{"formula": "K3Ag3As2", "sg": "R-3m, no. 166", "case": "Si-for-As substitution, 1 out of 8", "xc": "r2SCAN meta-GGA", "calculated widest band gap in the vicinity of the Fermi level [eV]": 0.996, "calculated energy gap between occupied and unoccupied states [eV]": 0.000}
{"formula": "Au2Al", "case": "(110) thin film, ~10 Å thick, outermost Au replaced by Hg", "xc": "SCAN+rVV10", "remark": "doubtful", "density of states N(E) averaged over approximately EF ± 0.2 eV [states/eV per atom]": 0.254}
{"formula": "ScHf2NbO8", "sg": "C2", "case": "N substituting for O (4-fold site), 1 in 16", "xc": "DFT (PBEsol)", "net spin magnetic moment per cell [μ_B]": 1, "largest single-site spin moment (m_max) [μ_B]": 0.444}
{"formula": "Y5PdAl4(110) surface", "sg": "P4/mmm, no. 123", "case": "7.5 Å slab", "xc": "HSE06 hybrid DFT", "density of states N(E) averaged over approximately EF ± 0.2 eV [states/eV per atom]": 0.768}
{"formula": "ilmenite-type ZnGeO3", "sg": "R-3, no. 148", "case": "Cu-for-Ge substitution, 1 out of 8", "xc": "r2SCAN meta-GGA", "lattice parameter a [Å]": 4.968, "unit-cell parameter c [Å]": 13.82, "average bond length at the dopant site (6 nearest neighbors) [Å]": 1.941, "relative change in volume per atom [%]": -0.164}
{"formula": "In7GaSe8", "sg": "Cm, no. 8", "xc": "rVV10", "B0 [GPa]": 28}
{"formula": "Ti2As", "sg": "Pnma", "xc": "optB88-vdW", "density of states N(E) averaged over approximately EF ± 0.4 eV [states/eV per atom]": 0.849}
{"formula": "Ta6Nb(100) surface", "sg": "C2/m, no. 12", "case": "15.4 Å slab", "xc": "HSE06 hybrid DFT", "calculated VBM–CBM gap [eV]": 0.00}
{"formula": "Ti2GaN", "sg": "P63/mmc", "case": "Bi substituting for Ti, 1 in 16", "xc": "r²SCAN+SOC", "density of states N(E) averaged over approximately EF ± 0.4 eV [states/eV per atom]": 0.455}
{"formula": "Sn5S6Se4", "sg": "P-3m1, no. 164", "case": "neutral vacant S site (site 2 of 3), 45 atoms per supercell", "xc": "RS-DDH", "calculated widest band gap in the vicinity of the Fermi level [eV]": 1.292, "calculated energy gap between occupied and unoccupied states [eV]": 1.292, "measured": "undoped SnS1.2Se0.8 (alloy, P-3m1): band gap 1.71 eV (300 K, piezoreflectance)"}
{"formula": "Ag2TeS", "sg": "Pc", "case": "neutral F interstitial, 32-atom cell", "xc": "r2SCAN meta-GGA", "calculated widest band gap in the vicinity of the Fermi level [eV]": 0.360, "calculated energy gap between occupied and unoccupied states [eV]": 0.000}
{"formula": "SrLaAu3", "sg": "Cmcm, no. 63", "xc": "HSE06 hybrid DFT", "density of states N(E) averaged over approximately EF ± 0.2 eV [states/eV per atom]": 0.446}
{"formula": "In2GaAs3", "sg": "P2_1, no. 4", "case": "neutral native As interstitial, 24 atoms per supercell", "xc": "HSE06 hybrid DFT", "remark": "doubtful: a hybrid seldom loses a moment, so this one has probably kept a false state from its start", "calculated widest band gap in the vicinity of the Fermi level [eV]": 0.301, "calculated energy gap between occupied and unoccupied states [eV]": 0.000, "net spin magnetic moment per cell [μ_B]": 0.000, "largest single-site spin moment (m_max) [μ_B]": 0.000}
{"formula": "Ta3Cu2", "sg": "I4/mmm, no. 139", "case": "neutral vacant Cu site, 25 atoms per supercell", "xc": "DFT-LDA", "density of states N(E) averaged over approximately EF ± 0.4 eV [states/eV per atom]": 0.607}
{"formula": "ZnBr2", "case": "neutral Zn-on-Br antisite in a sheet, 36-atom cell", "xc": "HSE06 hybrid DFT", "remark": "doubtful", "IP [eV]": 5.51}
{"formula": "Cd4SiSe6", "sg": "Cc, no. 9", "case": "Al-for-Si substitution, 1 out of 4", "xc": "DFT (PBEsol)", "substitution energy [eV]": 0.37}